Formula; Space group; Theory; Result; observed
YCaCs2Br6; R3m, No. 160; r2SCAN meta-GGA; E_f -2.10 eV/atom; -
MnCoB2; P21/m; DFT (PBE); magnetic moment per atom 0.49 μB/atom; Co0.5Mn0.5B (alloy, Pnma): saturation moment per atom = 0.4245 μB (VSM)
In3Au2Mg3; P4/mmm, No. 123; DFT (PBE); bulk modulus B 48 GPa; -
LaNaSe2; R-3m, No. 166; r2SCAN+rVV10; "mass per unit volume 4.74 g cm⁻³; decomposition energy (negative if stable) -44 meV atom⁻¹; cohesive energy 4.70 eV/atom"; -
Ag2Se; Pnma; r2SCAN+rVV10; magnetic moment per atom 0.00 μB/atom; -
Be2RbF5; P31m, No. 157; r2SCAN+rVV10; volume 13.0 Å^3/atom; Be2RbF5 (P1): volume = 14.31 Å³/atom (diffraction)
AlGaZn3Se6; R3, No. 146; r2SCANh; calculated bandgap 2.69 eV; -
La2MnTiO6; P21/c; r2SCAN meta-GGA; "mass per unit volume 6.24 g cm⁻³; decomposition energy (negative if stable) -19 meV atom⁻¹; cohesive energy 6.62 eV/atom"; -